How well do first-principles methods describe BaY2ZnO5 (Pnma)?

Volume. Experiment gives 13.81 Å³/atom (diffraction). Calculations give 14.14 Å³/atom with DFT (PBE), 13.4 Å³/atom with HSEsol, 13.83 Å³/atom with r2SCAN meta-GGA, 14.57 Å³/atom with RPBE, 13.73 Å³/atom with r²SCAN+D4, 13.75 Å³/atom with r²SCANh, 13.78 Å³/atom with PBE0, 14.66 Å³/atom with BLYP, 13.68 Å³/atom with r²SCAN+rVV10, 13.14 Å³/atom with DFT-LDA, 14.24 Å³/atom with B3LYP, 13.78 Å³/atom with HSE06 hybrid DFT, 13.55 Å³/atom with DFT (PBEsol) and 13.82 Å³/atom with PBE+D3.

Static dielectric constant. In the lab it is 15.4 (ceramic, microwave frequency). Calculations give 18.7 with HSEsol, 20.3 with HSE06 hybrid DFT, 19.3 with DFT-LDA, 23.5 with DFT (PBE), 17.8 with r²SCAN0, 19.9 with PBE0, 25.8 with BLYP, 18.6 with r²SCAN+D3, 17.9 with HSE06+D3, 26.9 with RPBE, 21 with DFT (PBEsol), 21.8 with B3LYP, 19.3 with r2SCAN meta-GGA and 18.9 with r²SCAN+D4.